Calculated properties

| Compound | Symmetry | experiment | Method | Lowest direct quasiparticle bandgap at the evGW₀ level [eV] |
|---|---|---|---|---|
| Hf1 Li2 Mg1 O4 | I-4m2 | - | evGW0 from PBE | 6.59 |
| Li4 O12 Pt5 | C2/c | - | evGW0 from r2SCAN | 3.25 |
| tripotassium phosphide | P6_3/mmc | - | evGW0 from r2SCAN | 1.30 |
| beta-NaFeO2-type magnesium silicon nitride | - | MgSiN2 (Pna21): smallest direct gap 6.35 eV (film, optical transmittance) | evGW0 from r2SCAN | 6.94 |
| SiNH | Pca21 | - | evGW0 from PBE | 7.98 |
| Al1 H1 Si1 Sr1 | P3m1 | - | evGW0 from PBE | 1.74 |
| SiO2N | R3 | - | evGW0 from r2SCAN | 10.94 |
| Ag3 Bi2 Na1 O6 | P6_322 | - | evGW0 from r2SCAN | 2.47 |